PBEsol+D3(BJ) run on Mg₂CdZnSe₄ [#8] finished: volume = 25.3 Å³/atom
EAM (force field) run on W₂AuAl₅ [#123], at 10 GPa finished: volume = 15.9 Å³/atom
GGA-PBEsol run on Ti5Mo2C3N4 [Cm], -3% biaxial strain in the (001) plane finished: volume = 9.3 Å³/atom
GGA-PBE run on Mg₄Cr₂Ag₃ [#12] finished: volume = 19.2 Å³/atom
GGA-PBEsol run on CuPt-ordered In₂PAs, biaxial ε∥ = -2%, (0001) plane finished: volume = 25.9 Å³/atom
GGA-PBEsol run on In₄AlP₅ [#160], -2% [0001] uniaxial strain finished: volume = 24.1 Å³/atom
GGA-PBE run on Co₂RuSi₆ [#164] finished: volume = 13.6 Å³/atom
Tersoff (force field) run on R8 Ge [R-3], at 2.5 GPa (remark: doubtful: it relaxed to a cell whose proportions differ from the given one's by over 8%) finished: volume = 20.1 Å³/atom; vs expt.: Ge (Fd-3m) at ambient pressure: volume = 22.64 Å³/atom (298 K, diffraction)
MACE-MPA-0 (machine-learned potential) run on HfSn3O8 [Pmmm] finished: volume = 12.6 Å³/atom
r²SCAN run on MgZnO₂ [#160] finished: volume = 11.8 Å³/atom
LDA run on NaInClI [#160], at 2 GPa finished: volume = 27.6 Å³/atom
GGA-PBE run on CdMg₃S₄ [#156] finished: volume = 23.8 Å³/atom
MACE-MPA-0 (machine-learned potential) run on GaBPSb [#25] finished: volume = 18.9 Å³/atom
optB88-vdW run on TaNbN₂ [#44] finished: volume = 11.0 Å³/atom
GGA-PBE run on Ba₂Bi₂O₅ [#14] finished: volume = 19.7 Å³/atom
GGA-PBE run on Cd₂HfSiN₄ [#7] finished: volume = 14.0 Å³/atom
GGA-PBEsol run on Zn₂AsBr [#156] finished: volume = 24.9 Å³/atom
GGA-PBEsol run on Pb₂InSbO₆ [#123] finished: volume = 13.8 Å³/atom
GGA-PBEsol run on In₄GaAlN₆ [#8], -2.4% [100] uniaxial strain finished: volume = 13.6 Å³/atom
GGA-PBEsol run on NbSiC₂ [#156] finished: volume = 12.1 Å³/atom
GGA-PBE run on Sr3ZrTi2O9 [P4/mmm] finished: volume = 13.1 Å³/atom
GGA-PBEsol run on MgZn2O3 [P3m1] finished: volume = 11.9 Å³/atom
GGA-PBEsol run on YAl₄N₅ [#166] finished: volume = 9.5 Å³/atom
LDA run on hexagonal AgNiO₂ [#194] finished: volume = 10.7 Å³/atom; vs expt.: AgNiO2 (R-3m): volume = 11.45 Å³/atom (diffraction)
CHGNet 0.3.0 (machine-learned potential) run on Nb₂Se₅ [#139], at 2 GPa finished: volume = 39.9 Å³/atom
r²SCAN run on cobalt pentlandite (Co₉S₈), biaxial ε∥ = -0.75%, (110) plane finished: volume = 13.4 Å³/atom; vs expt.: unstrained Co9S8 (Fm-3m): volume = 14.39 Å³/atom (diffraction)
non-SCC DFTB (tight binding) run on w-BN, +3% [112̄0] uniaxial strain finished: volume = 6.5 Å³/atom; vs expt.: unstrained BN (F-43m): volume = 5.91 Å³/atom (diffraction)
AM05 run on rock-salt TlI finished: volume = 42.9 Å³/atom; vs expt.: TlI (Pm-3m): volume = 36.99 Å³/atom (diffraction)
GGA-PBE run on Mn₂SbPb [#187], biaxial ε∥ = -1%, (0001) plane finished: volume = 21.1 Å³/atom
GGA-PBEsol run on BAl₃As₄ [#38], chemically ordered, Pm finished: volume = 20.5 Å³/atom
GGA-PBEsol run on W3MoSe12 [P4/mmm] finished: volume = 29.2 Å³/atom
PET-OMat-S (machine-learned potential) run on Li₂BiSbS₆ [#148] finished: volume = 22.6 Å³/atom